r2SCAN run on Zn₁₂As₇Te₂ (C2/m), (001) face finished: work function = 4.8 eV
r2SCAN run on Mg5Ge2Te2 (Cmce) finished: net magnetic moment = 0.0 μB per atom
r2SCAN run on Ru₅Ni₇La₄Sr₂ (C2/m) finished: formation energy = -0.1 eV per atom
r2SCAN run on GaIr₄Sc₅ (P4/m), (121) face finished: work function = 3.7 eV
r2SCAN+rVV10 run on Mg₄BaTe₄S (P2₁3) finished: bulk modulus = 31 GPa
SCAN run on NbBiNa₂O₆ (R3) finished: net magnetic moment = 0.0 μB per atom
r2SCAN run on TiGeSb (Pnma) finished: net magnetic moment = 0.0 μB per atom
r2SCAN run on CuTaO3 (R-3c) finished: volume = 11 Å³ per atom
r2SCAN+rVV10 run on orthorhombic MoCs₂O₄ finished: net magnetic moment = 0.0 μB per atom
r2SCAN run on VTaO₃ (R3c), (0001) face finished: surface energy = 1.3 J/m²
r2SCAN run on PtNi (I4₁/amd) finished: net magnetic moment = 0.6 μB per atom [experiment: Ni0.5Pt0.5 (alloy, Fm-3m): saturation moment per atom = 0.22 μB (average moment per atom)]
r2SCAN run on ThCr2Si2-type Pd₂SrSb₂ finished: net magnetic moment = 0.0 μB per atom
r2SCAN run on Ac₂NaKN₄H₄ (Cm) finished: formation energy = -0.7 eV per atom
r2SCAN run on RaSr₂O₆ (C2/c) finished: volume = 16 Å³ per atom
r2SCAN+D4 run on Y₄As₂S₃ (P2/m) finished: shear modulus = 21 GPa, Young's modulus = 53 GPa
r2SCAN run on Sn₂BeSi₂O₇ (P-42₁m) finished: formation energy = -2.3 eV per atom
r2SCAN run on Cu₂NiCa₂ (Cmcm) finished: bulk modulus = 53 GPa
r2SCAN+rVV10 run on Cu3Ga (P63/mmc), (0001) surface finished: work function = 5.0 eV
r2SCAN run on NbInBO₃N (P3), neutral vacant nitrogen site finished: change of the net moment by a vacancy = 1 μB
r2SCAN+U run on Mg₈Bi₂O₁₁ (Aem2) finished: density = 5.57 g/cm³, energy above competing phases = 40 meV/atom
r2SCAN run on Hg₂Pd₉Ca (I4/mmm), interstitial hydrogen finished: binding energy of one added H atom = 0.55 eV, volume that one added H atom takes up = 2.4 Å³, change of the cell's net moment with one H atom added = 0.00 μB
r2SCAN run on CoOs2Au2Al4 (I4mm) finished: formation energy = -0.4 eV per atom
r2SCAN run on Ti₂Hf (P6/mmm) finished: density = 7.94 g/cm³, energy above competing phases = -19 meV/atom, cohesive energy = 5.28 eV/atom, states at Fermi level = 0.57 per eV per atom
r2SCAN run on Gd₃K₃O₅NH (C2/m) finished: density = 5.53 g/cm³, energy above competing phases = 30 meV/atom, cohesive energy = 5.18 eV/atom